Simulation summary

MACE-MPA-0 (machine-learned potential) predicts that intermetallic BaIr₂Co (R3m, #160) has an average volume per atom of 23.1 Å3/atom.

PBEsol predicts that intermetallic Pt₂AgZn (P4/mmm, #123) (at 6 GPa) (remark: without LO-TO splitting) has a highest-frequency Γ mode without LO–TO splitting of 236 cm^-1.

r2SCAN gives NaCl-type HgO an a-axis lattice constant of 4.857 angstrom, a mass density of 12.56 g/cm^3, an average nearest-neighbour interatomic distance of 2.428 angstrom and an average nearest-neighbor distance around Hg (CN = 6) of 2.428 angstrom. When HgO (montroydite, orthorhombic, Pnma) is measured, the density is 11.14 g/cm³.

PBEsol predicts that SSc₂Se₂ (Immm, #71) has an enthalpy of formation of -1.79 eV/atom.

rVV10 predicts that As₄OS₃ (P1, #1) (+3% biaxial strain in the (001) plane) has a lowest q = 0 optical phonon frequency ν_opt (minus sign if imaginary) of 52.54 cm^-1.

PBEsol predicts that hafnium selenide (HfSe₂) (Pbca, #61) has an average volume per atom of 21.9 Å3/atom.

AM05 predicts that cesium lithium antimonide (CsLi₂Sb) (R3̄m, #166) has an electron effective mass of 0.23 m0.

PBEsol+DMFT predicts that intermetallic MnPtNi₄ (Cmmm, #65) (+0.75% uniaxial strain along [100]) has a largest persistent d-electron local moment in the paramagnet of 3.698 Bohr magnetons and a max. instantaneous d moment of 3.836 Bohr magnetons.

HSE06 gives intermetallic Hf₃Bi (Pm3̄n, #223) (on the lattice of Nb3Bi) a calculated bandgap energy of 0.00 eV.

LAK gives pyrite-type Bi₂Pt (Pa3̄, #205) an average volume per atom of 27.9 Å3/atom. In the lab, Bi2Pt (Pa-3) shows a volume of 25.08 Å³/atom (diffraction).

PBEsol+D3 gives hexagonal beta-CCuNS an average volume per atom of 16.5 Å3/atom. In experiments on CCuNS (Pbca), the volume is 16.53 Å³/atom (diffraction).

PBEsol predicts that Cd₂O₄Si (I4̄2m, #121) has an enthalpy of formation of -1.85 eV/atom.